DFT results

crystal	space group	system	method	remark	result	measured
LaCu2GeSi	I4mm	Al substituting for Si, 1 in 5	HISS	-	DOS within ~0.4 eV of E_F 0.245 states/eV per atom	-
Pt2AuSn6 (10-10)	#162	11.5 Å thick film	SevenNet-l3i5 (machine-learned potential)	-	surface formation energy 0.79 J/m²	-
MgYCu	#189	-	LDA	doubtful: it includes the strain energy of another functional's geometry	ΔE_f -0.19 eV atom⁻¹	-
W4Mn5Cr3Ge2Si2	Fmm2	-	MACE-MPA-0 (machine-learned potential)	-	volume 12.8 Å³/atom	-
Hf5In2	#12	-	HSE06	doubtful: it includes the strain energy of another functional's geometry	ΔE_f -0.12 eV atom⁻¹	-
wolframite-type ScTaO4	-	scandium-site lithium (Li_Sc), 1 of 4 replaced	LDA	doubtful: the run may have ended in a false, metastable or unconverged electronic or spin state	net spin magnetization integrated over the cell 2 μ_B	-
ZrO2 (001)	#12	13.0 Å thick film	HSE06	-	computed smallest direct gap 5.771 eV	bulk ZrO2 (monoclinic, P21/c): smallest direct gap = 5.3 eV (electron energy loss spectroscopy)
WMo2S5Te	#8	-	rVV10	-	volume 20.1 Å³/atom	-
BiSbSeTe2	#8	-	r2SCAN+D3(BJ)	-	average interlayer spacing 10.12 Å	-
Ti2MnIn	P4/mmm	(110) surface, 8.5 Å film	r²SCAN	-	E_vac − E_F 4.54 eV	-
HfPd3	-	(0001) thin film, approx. thickness 12 Å, Pt instead of the outermost Pd	HSE06	doubtful	E_vac − E_F 5.22 eV	-
MnFe2Ga	Immm	(010) surface, 6.0 Å film	HSE06	-	computed band gap E_g 0.00 eV	-
CuBiO3	-	(001) thin film, slab thickness of about 13 Å, indexed in the ordered cell, Bi atoms nearest the surface replaced with P	PBEsol	-	electron affinity χ 6.53 eV	-
Sc3Ir2In3	#189	-	r²SCAN	-	volume 19.8 Å³/atom	-
MgGa2GeN4 (100)	#121	6.9 Å thick film	HSE12	-	computed smallest direct gap 1.142 eV	-
Ga4Si2SeS	I-4	-	HSE06	-	VRH shear modulus G 38.98 GPa; VRH-averaged elastic modulus E 97.89 GPa; excess enthalpy over a mechanical mixture of I-42d Ga2SiS and I-42d Ga2SiSe 3.029 meV per atom; Voigt-Reuss-Hill Poisson ratio ν_VRH 0.256; longitudinal wave speed c_L in a polycrystal 5.367 km/s; aggregate shear-wave velocity V_S 3.075 km/s	-
Fe2P-type Pd2Ge	-	-	r²SCAN	-	DOS within ~0.4 eV of E_F 0.229 states/eV per atom	-
La6Ru6ZnCd2	#71	-	PBEsol	-	computed band gap E_g 0.00 eV	-
Hg6SeTe5	#6	neutral interstitial hydrogen atom (H_i), supercell of 24 atoms	HSE06	-	computed ε(lowest unoccupied) − ε(highest occupied) 0.000 eV	-
NiPtSi2	Pmn21	-	r²SCAN	-	D_calc 9.470 g/cm³; average nearest-neighbour interatomic distance 2.347 Å; a-axis length 3.484 Å; cell parameter along the b axis 5.367 Å; unit-cell parameter c 5.814 Å; average bond length from Ni to its 10 closest atoms 2.581 Å	-
V5GaGe2	I4/mcm	-	SOGGA	-	DOS within ~0.4 eV of E_F 0.846 states/eV per atom	-
Ti3TaC2N2	R-3m	-	PBEsol	-	bulk modulus B 299 GPa	-
ordered Ag5Te2Se0.5S0.5	#5	-	r²SCAN	-	average bond length from Se to its 4 closest atoms 2.575 Å; average bond length from S to its 4 closest atoms 2.460 Å	-
Bi2Se3	#167	neutral selenium interstitial (Se_i), supercell of 30 atoms	PBEsol	-	computed largest energy gap near the Fermi level 0.690 eV; computed ε(lowest unoccupied) − ε(highest occupied) 0.690 eV	undoped Bi2Se3 (tetradymite, R-3m): band gap = 0.27 eV (298 K)